compound & space group & theory & κ$_{lat}$ at 300 K from Slack's equation [W/(m K)] & measured \\
\hline
kesterite-type CZTS & - & Slack's formula on r2SCAN's elastic constants & 3.6 & thermal conductivity 4.72 W/(m K) (300 K) \\
orthorhombic ZnMgO$_2$ & No. 33 & Slack's formula on r2SCAN's elastic constants & 2.72 & - \\
tetragonal ZnPrSbO & No. 129 & Slack's formula on r2SCAN's elastic constants & 2.1 & - \\
LaVO4 & P21/c & Slack's formula on r2SCAN's elastic constants & 2.1 & - \\
clinopyroxene NaScGe2O6 & - & Slack's formula on r2SCAN's elastic constants & 5.12 & - \\
rhombohedral MnZnF$_6$ & No. 148 & Slack's formula on r2SCAN+U's elastic constants & 9.65 & - \\
β-tantalum oxynitride & - & Slack's formula on r2SCAN's elastic constants & 16.3 & - \\
chalcopyrite zinc germanium phosphide & No. 122 & Slack's formula on r2SCAN's elastic constants & 15.6 & thermal conductivity 36 W/(m K) (chalcopyrite, single crystal) \\
In4Se3 & Pnnm & Slack's formula on r2SCAN's elastic constants & 0.9 & thermal conductivity 0.84 W/(m K) (polycrystal, 323 K, less the electrons' part, laser flash) \\
tetragonal Mg$_2$SeS & No. 115 & Slack's formula on r2SCAN's elastic constants & 3.0 & - \\
AgIn2AsTe2 & I-4m2 & Slack's formula on r2SCAN+rVV10's elastic constants & 1.3 & - \\
monoclinic Mg$_2$Ge$_3$O$_8$ & No. 12 & Slack's formula on r2SCAN's elastic constants & 4.92 & - \\
orthorhombic calcium azide & No. 70 & Slack's formula on r2SCAN's elastic constants & 2.7 & - \\
rhombohedral CrSc$_3$O$_6$ & No. 148 & Slack's formula on r2SCAN's elastic constants & 8.51 & - \\
K2V3O8 & P4bm & Slack's formula on r2SCAN+U's elastic constants & 0.8 & - \\